Calculated properties

DFT-r2SCAN run on Y2Co3NiSi4 (P-4m2) (remark: the magnetic order is undecided) finished: maximum local moment m_max = 1.00 μB, saturation magnetic polarisation J_s = 0.11 T, unsigned degree of spin polarisation at E_F = 30 %, energy of the lowest non-ferromagnetic order relative to the ferromagnetic state = 5 meV per magnetic atom
r2SCAN+rVV10 run on GdSnI8O23F (P1) (remark: the magnetic order is undecided) finished: maximum local moment m_max = 6.84 μB, saturation magnetic polarisation J_s = 0.15 T, energy of the lowest non-ferromagnetic order relative to the ferromagnetic state = 0.0 meV per magnetic atom
DFT-r2SCAN run on Ti3NbO6 (R3) finished: maximum local moment m_max = 0.51 μB, saturation magnetic polarisation J_s = 0.11 T, unsigned degree of spin polarisation at E_F = 91 %, energy of the lowest non-ferromagnetic order relative to the ferromagnetic state = 13 meV per magnetic atom
DFT-r2SCAN run on FeCo5Al4 (P4/mmm) finished: maximum local moment m_max = 3.04 μB, saturation magnetic polarisation J_s = 0.57 T, unsigned degree of spin polarisation at E_F = 50 %, energy of the lowest non-ferromagnetic order relative to the ferromagnetic state = 8 meV per magnetic atom
DFT-r2SCAN run on Hf16Zr7Ge8MoO64 (P-42m) (remark: the magnetic order is undecided) finished: maximum local moment m_max = 1.21 μB, saturation magnetic polarisation J_s = 0.02 T
DFT-r2SCAN run on Hf3Zn2N (Fd-3m) (remark: the magnetic order is undecided) finished: maximum local moment m_max = 0.08 μB, saturation magnetic polarisation J_s = 0.08 T, unsigned degree of spin polarisation at E_F = 18 %
DFT-r2SCAN run on Ti7Pd11In2 (I4/mmm) (remark: the magnetic order is undecided) finished: maximum local moment m_max = 0.81 μB, saturation magnetic polarisation J_s = 0.00 T, unsigned degree of spin polarisation at E_F = 0.00 %, energy of the lowest non-ferromagnetic order relative to the ferromagnetic state = -6 meV per magnetic atom
DFT-r2SCAN run on La2CeYTi2O10 (Pmn21) (remark: the magnetic order is undecided) finished: maximum local moment m_max = 0.92 μB, saturation magnetic polarisation J_s = 0.05 T, energy of the lowest non-ferromagnetic order relative to the ferromagnetic state = 0.0 meV per magnetic atom
r2SCANh run on GdCuHg10Se4S8 (P1) finished: maximum local moment m_max = 6.99 μB, saturation magnetic polarisation J_s = 0.13 T
DFT-r2SCAN run on CaGd3N4 (Pm-3m) finished: maximum local moment m_max = 6.90 μB, saturation magnetic polarisation J_s = 1.92 T, unsigned degree of spin polarisation at E_F = 100 %, energy of the lowest non-ferromagnetic order relative to the ferromagnetic state = 36 meV per magnetic atom
DFT-r2SCAN run on Pd5Hg (Cm) (remark: the magnetic order is undecided) finished: maximum local moment m_max = 0.42 μB, saturation magnetic polarisation J_s = 0.12 T, unsigned degree of spin polarisation at E_F = 58 %, energy of the lowest non-ferromagnetic order relative to the ferromagnetic state = 0.0 meV per magnetic atom
DFT-r2SCAN run on LaMnHfTiO6 (P2/c) (remark: the magnetic order is undecided) finished: maximum local moment m_max = 4.13 μB, saturation magnetic polarisation J_s = 0.00 T, energy of the lowest non-ferromagnetic order relative to the ferromagnetic state = -8 meV per magnetic atom
r2SCAN+D4 run on 4Hb-TaSe2 (remark: the magnetic order is undecided) finished: maximum local moment m_max = 0.35 μB, saturation magnetic polarisation J_s = 0.00 T, unsigned degree of spin polarisation at E_F = 0.00 %
r2SCAN+rVV10 run on MnGeO4 (I41md) finished: maximum local moment m_max = 2.44 μB, saturation magnetic polarisation J_s = 0.00 T, energy of the lowest non-ferromagnetic order relative to the ferromagnetic state = -27 meV per magnetic atom
DFT-r2SCAN run on MgGe28MoTe6Se24 (P1) (remark: the magnetic order is undecided) finished: maximum local moment m_max = 2.16 μB, saturation magnetic polarisation J_s = 0.03 T, unsigned degree of spin polarisation at E_F = 29 %, energy of the lowest non-ferromagnetic order relative to the ferromagnetic state = 2 meV per magnetic atom
r2SCANh run on CuPdO3 (Cmmm) finished: maximum local moment m_max = 0.73 μB, saturation magnetic polarisation J_s = 0.00 T, energy of the lowest non-ferromagnetic order relative to the ferromagnetic state = -14 meV per magnetic atom
r2SCAN+U run on Sm2MnScO6 (P21/c) (remark: 4f moments left out) finished: maximum local moment m_max = 3.32 μB, saturation magnetic polarisation J_s = 0.00 T, energy of the lowest non-ferromagnetic order relative to the ferromagnetic state = -1 meV per magnetic atom
DFT-r2SCAN run on AgMnS2 (I-42d) finished: maximum local moment m_max = 3.77 μB, saturation magnetic polarisation J_s = 0.54 T, unsigned degree of spin polarisation at E_F = 100 %, energy of the lowest non-ferromagnetic order relative to the ferromagnetic state = 82 meV per magnetic atom
DFT-r2SCAN run on Sr5Ce2O8 (Cmcm) (remark: the magnetic order is undecided) finished: maximum local moment m_max = 0.91 μB, saturation magnetic polarisation J_s = 0.09 T, energy of the lowest non-ferromagnetic order relative to the ferromagnetic state = 0.0 meV per magnetic atom
r2SCAN+U run on Li2MnTiO4 (Imma) finished: maximum local moment m_max = 4.12 μB, saturation magnetic polarisation J_s = 0.00 T, energy of the lowest non-ferromagnetic order relative to the ferromagnetic state = -34 meV per magnetic atom
r2SCAN+U run on Mo2P2O7 (C2/c) finished: maximum local moment m_max = 2.20 μB, saturation magnetic polarisation J_s = 0.00 T, energy of the lowest non-ferromagnetic order relative to the ferromagnetic state = -37 meV per magnetic atom
DFT-r2SCAN run on BaMn6Fe2Ga2As2 (I4/mmm) finished: maximum local moment m_max = 3.57 μB, saturation magnetic polarisation J_s = 0.00 T, unsigned degree of spin polarisation at E_F = 0.00 %, energy of the lowest non-ferromagnetic order relative to the ferromagnetic state = -24 meV per magnetic atom
DFT-r2SCAN run on Sc2Mg2Zr4Nb2Al9 (P-6m2) finished: maximum local moment m_max = 0.29 μB, saturation magnetic polarisation J_s = 0.05 T, unsigned degree of spin polarisation at E_F = 17 %, energy of the lowest non-ferromagnetic order relative to the ferromagnetic state = 5 meV per magnetic atom
r2SCAN+U run on Cu5PdGe5O14(CO4) (P1) finished: maximum local moment m_max = 0.70 μB, saturation magnetic polarisation J_s = 0.00 T, energy of the lowest non-ferromagnetic order relative to the ferromagnetic state = -20 meV per magnetic atom
DFT-r2SCAN run on WMnB (Pnma) finished: maximum local moment m_max = 1.92 μB, saturation magnetic polarisation J_s = 0.70 T, unsigned degree of spin polarisation at E_F = 12 %, energy of the lowest non-ferromagnetic order relative to the ferromagnetic state = 64 meV per magnetic atom
r2SCAN+rVV10 run on Y5CdSi6Te18 (P321) (remark: the magnetic order is undecided) finished: maximum local moment m_max = 0.05 μB, saturation magnetic polarisation J_s = 0.01 T, unsigned degree of spin polarisation at E_F = 63 %
DFT-r2SCAN run on Nb3Pb2N (I4/mmm) (remark: the magnetic order is undecided) finished: maximum local moment m_max = 0.17 μB, saturation magnetic polarisation J_s = 0.06 T, unsigned degree of spin polarisation at E_F = 24 %
DFT-r2SCAN run on Fe3AlTe2 (P63/mmc) (remark: the magnetic order is undecided) finished: maximum local moment m_max = 2.84 μB, saturation magnetic polarisation J_s = 0.69 T, unsigned degree of spin polarisation at E_F = 22 %, energy of the lowest non-ferromagnetic order relative to the ferromagnetic state = 1 meV per magnetic atom
r2SCAN+U run on MgV2Si4O10(OH)F (P1) finished: maximum local moment m_max = 2.22 μB, saturation magnetic polarisation J_s = 0.00 T, energy of the lowest non-ferromagnetic order relative to the ferromagnetic state = -112 meV per magnetic atom
DFT-r2SCAN run on Ni6RuZn (P-6m2) finished: maximum local moment m_max = 1.23 μB, saturation magnetic polarisation J_s = 0.62 T, unsigned degree of spin polarisation at E_F = 37 %, energy of the lowest non-ferromagnetic order relative to the ferromagnetic state = 28 meV per magnetic atom
DFT-r2SCAN run on Ce3O (P6322) finished: maximum local moment m_max = 0.90 μB, saturation magnetic polarisation J_s = 0.00 T, unsigned degree of spin polarisation at E_F = 0.00 %, energy of the lowest non-ferromagnetic order relative to the ferromagnetic state = -13 meV per magnetic atom
r2SCAN+U run on FeVO4 (Cmcm) finished: maximum local moment m_max = 3.99 μB, saturation magnetic polarisation J_s = 0.00 T, energy of the lowest non-ferromagnetic order relative to the ferromagnetic state = -23 meV per magnetic atom; vs measured: FeVO4 (P-1): ordered moment = 4.51 μB (for Fe, the largest of three sites, along the ellipse's major axis, at 2 K, by neutron diffraction)